Simulation summary

Compound & Space group & System & Method & Remark & Result & measured \\
\hline
tetragonal HfWO5 & I4mm & - & PBEsol & - & heat of formation -2.59 eV per atom & - \\
cubic LiMgPdSn & F-43m & - & PET-OMat-S (machine-learned potential) & - & V/N 17.2 A^3/atom & volume 16.54 Å³/atom (diffraction) \\
GaAlN2 & P3m1 & - & PBEsol & - & calculated minimum direct band gap 2.705 eV & - \\
W3Mo2Si10 & Fmmm & +2.4% shear strain between [100] and [001] & r²SCAN & - & average DOS within approximately ±0.4 eV of the Fermi level 0.101 states/eV per atom; strain energy 3.799 meV per atom; τ 3.823 GPa & - \\
LuIn2Ga & P4/mmm & - & PBEsol & - & elastic stiffness c13 52.85 GPa; elastic stiffness c33 99.44 GPa; elastic stiffness c44 35.00 GPa; isotropic Poisson ratio (VRH) 0.300; polycrystalline longitudinal elastic wave velocity vl 3.469 km s⁻¹; S-wave velocity of the polycrystalline material 1.854 km s⁻¹ & - \\
willemite-II Si3N4 & I-43d & - & non-SCC DFTB (tight binding) & - & V/N 9.5 A^3/atom & Si3N4 (P63/m): volume 10.42 Å³/atom (diffraction) \\
L11 NiCu & - & - & WC & - & V/N 10.9 A^3/atom & - \\
rhombohedral MgSi2 & R-3m & +0.8% uniaxial strain along [0001] & PBEsol & - & strain averaged over the two transverse directions -0.128 % & - \\
Gd3La5Ir2Pb2 & F-43m & - & PBE+U & - & magnetization M 0.00 μ_B/atom & - \\
cubic ZrPtGe & F-43m & - & PBE & - & hole eff. mass (directional harmonic avg.) 0.374 mₑ; Hill shear modulus 59.84 GPa; aggregate Young's modulus Y (VRH) 157.8 GPa; elastic stiffness c11 203.4 GPa; elastic stiffness c12 115.4 GPa; elastic stiffness c44 73.47 GPa & - \\
rhombohedral PbSnCTe & R3m & - & LDA & - & V/N 28.4 A^3/atom & - \\
hexagonal K3FeCo2F9 & P63/mmc & - & PBE+U & - & heat of formation -2.70 eV per atom & - \\
cubic Ta4GeC3 & P-43m & +1.5% uniaxial strain along [001], other dimensions held & PET-OMAD-S (machine-learned potential) & - & lowest optical phonon frequency at Γ (imaginary shown as negative) -42.47 cm-1 & - \\
trigonal ordered W0.5Mo0.5Al5 & P312 & +1.5% uniaxial strain along [1-100] & optB88-vdW & - & average DOS within approximately ±0.4 eV of the Fermi level 0.183 states/eV per atom & - \\
cubic Ba2TiRuO6 & Fm-3m & - & PBEsol & - & magnetization M 0.20 μ_B/atom & - \\
hexagonal ordered Ge0.5Si0.5C & P63mc & - & PET-OMat-S+D3(BJ) (machine-learned potential) & - & heat of formation 0.03 eV per atom & - \\
hcp gold & - & - & RPBE & without LO-TO splitting & highest-frequency Γ mode without LO–TO splitting 121 cm-1 & - \\
Fe3CoPtNi & P4mm & - & optB88-vdW & - & average DOS within approximately ±0.2 eV of the Fermi level 1.028 states/eV per atom; spin polarisation near the Fermi level -69.36 %; largest local spin magnetic moment μ_spin 2.863 μ_B & - \\
trigonal Sb2PCl & P3m1 & at 6 GPa & LAK & - & average DOS within approximately ±0.4 eV of the Fermi level 0.281 states/eV per atom & - \\
tetragonal Hf5V4Fe11 & I4/m & - & PBE & - & heat of formation -0.14 eV per atom & - \\
tetragonal Cs3CdBr5 & I4/mcm & - & HSE06 & - & calculated minimum direct band gap 4.328 eV & - \\
hexagonal Cs3Cl2Br & P-6m2 & - & PET-MAD-S 1.6 (machine-learned potential) & - & Hill shear modulus 5.58 GPa; aggregate Young's modulus Y (VRH) 14.73 GPa; elastic stiffness c11 17.44 GPa; elastic stiffness c12 10.94 GPa; elastic stiffness c13 10.14 GPa; elastic stiffness c33 27.26 GPa & - \\
orthorhombic CuBiSCl2 & Cmcm & - & LDA & doubtful: it includes the strain energy of another functional's geometry & heat of formation -0.75 eV per atom & - \\
monoclinic AgAu3S2 & C2/m & - & PBE & - & mean Ag-site bond distance (CN = 12) 3.300 angstrom & - \\
C15 TaV2 & Fd-3m & +2% uniaxial strain along [001], other dimensions held & PBEsol & without LO-TO splitting & highest-frequency Γ mode without LO–TO splitting 358 cm-1 & - \\
trigonal Hg3SSeTe & P3m1 & +1.6% biaxial strain in the (0001) plane, other dimensions held & PBE & - & calculated band gap 0.00 eV & - \\
orthorhombic InAlPAs & Pmm2 & - & PBEsol & - & calculated band gap 1.03 eV & - \\
HfZrP2I2 & - & two-dimensional (2D) nanosheet & LDA & - & IP 4.79 eV & - \\
rhombohedral zinc orthotellurate & R3 & - & PBEsol & - & calculated band gap 1.16 eV & - \\
Al4P3As & Pm & - & PET-MAD-S 1.6+D3(BJ) (machine-learned potential) & - & heat of formation -0.68 eV per atom & - \\
cubic lithium oxide & Pn-3m & - & PBEsol & - & V/N 11.8 A^3/atom & Li2O (Fm-3m): volume 8.19 Å³/atom (diffraction) \\
orthorhombic SnBi2Se2S & Imm2 & +1% uniaxial strain along [010], other dimensions held & PBE & - & average distance from each atom to its closest neighbor 2.985 angstrom; shortest Sn–X distance (X in the first shell) 2.974 angstrom; largest Sn–ligand distance in the first coordination shell 3.117 angstrom & - \\